{"compound": "Al4 N1 P3", "space_group": "P4̄3m, cubic", "method": "GFN1-xTB (tight binding)", "mean atomic volume [Å³/atom]": 19.2}
{"compound": "Hf-Sn compound HfSn", "space_group": "Pm3̄m, cubic", "method": "WC", "mean atomic volume [Å³/atom]": 21.8, "expt.": "HfSn (P213): volume = 21.88 Å³/atom (diffraction)"}
{"compound": "Al1 Ga4 N1 P4", "space_group": "R3m, rhombohedral", "method": "PET-OMat-S (machine-learned potential)", "mean atomic volume [Å³/atom]": 18.7}
{"compound": "ordered Sn₀.₅Ge₀.₂₅Si₀.₂₅", "space_group": "Pmm2, orthorhombic", "method": "GFN1-xTB (tight binding)", "mean atomic volume [Å³/atom]": 27.6}